DFT (PBEsol) gives Au2BaS3SeSi (P1) a formation energy per atom of -0.84 eV per atom.
r²SCAN+D3(BJ) gives HfS6SnTi (R3) an average electron effective mass of 0.85 mₑ.
hybrid DFT (HSE06) predicts that Co2Si3W (P-4m2) has a compression modulus of 225 GPa.
DFT-LDA gives CaS3Sn2 (I4/mmm) a compression modulus of 66 GPa.
MACE-MPA-0 (machine-learned potential) predicts that AgCu3Pt2 (P4/mmm) has a compression modulus of 144 GPa.
DFT-LDA predicts that BaAs2B2O7 (R32) has an average electronic part of the relative permittivity of 3.635, a direction-averaged n(0) of 1.906 and a birefringence Δn (n_e − n_o) of -0.129.
r²SCAN+D4 gives FLaO3Se (P-1) (-3% axial strain in the [001] direction) a calculated bandgap energy of 4.96 eV.
r²SCAN+D3(BJ) predicts that BeMn2O8 (P-3m1) has a V/N of 12.3 Å^3/atom.
evGW0@r²SCAN predicts that Au2GeS3 (Cc) has a calculated minimum direct band gap of 0.926 eV.
DFT (r2SCAN) predicts that ordered Cs0.5Rb0.5I (P-6m2) has a V/N of 54.6 Å^3/atom.
LMBJ predicts that ordered Rb0.5K0.5NaSe0.5S0.5 (Imm2) has a calculated bandgap energy of 4.53 eV.
PET-OMat-S (machine-learned potential) gives ScY2Zn (P4mm) (remark: without LO-TO splitting) a highest-frequency Γ mode without LO–TO splitting of 172 1/cm.
DFT (PBEsol) gives As2BaCu4 (Cmmm) (15 GPa) a near-Fermi-level density of states (DOS, window half-width ≈ 0.2 eV) of 0.336 states/eV per atom.
hybrid DFT (HSE06) predicts that Cs3S2Se2Ta (Fmm2) (remark: without LO-TO splitting) has a highest-frequency Γ mode without LO–TO splitting of 437 1/cm.
TASK gives HgS (Fm-3m) (at the lattice parameters of PbS) a calculated bandgap energy of 0.00 eV. Experiment gives unstrained HgS (phase not stated) a band gap of 2.0 eV (pigment vermilion).
DFT (PBEsol) predicts that Co2Cr (Immm) has a total magnetic moment per atom of 0.30 Bohr magnetons per atom.
rVV10 gives Ge3S2Se3Te (P3m1) (at the lattice parameters of Hf3S2Se3Te) a lowest zone-center optical phonon frequency (negative if imaginary) of -34.28 1/cm.
PBEsol+DMFT gives NaYRuH6 (F-43m) a long-time d-shell moment in the paramagnet (maximum over sites) of 0.000 Bohr magnetons and a largest instantaneous d-shell moment m_inst of 1.278 Bohr magnetons.
HISS gives AlB2-type B2Cr (P6/mmm) ([1-100], [11-20] shear strain component = +0.75%) a near-Fermi-level density of states (DOS, window half-width ≈ 0.2 eV) of 0.161 states/eV per atom, an electron spin polarization in an energy window around E_F of 3.16 %, a largest single-site spin moment (m_max) of 2.559 Bohr magnetons, a total energy per atom referenced to zero strain of 0.411 meV atom⁻¹ and a shearing stress of 2.216 GPa. Experiment gives B2Cr (P6/mmm) an ordered moment of 0.5 μB (for Cr, in a cycloidal order, by neutron scattering, on a very thin sample).
hybrid DFT (HSE06) predicts that TiNb5 (Cmmm) (at 2.5 GPa) has a calculated bandgap energy of 0.00 eV.
HISS gives Cs2I4S (I4/mmm) a compression modulus of 7 GPa.
r²SCAN+D4 predicts that CdGa2O4 (P-42m) ((001) biaxial strain, ε = -1.2%) has a static relative permittivity of 7.6.
BEEF-vdW gives AlGa3N3Sb (Cm) a near-Fermi-level density of states (DOS, window half-width ≈ 0.2 eV) of 0.200 states/eV per atom.
DFT (PBEsol) gives ZrTa2W3 (P4/mmm) a compression modulus of 222 GPa.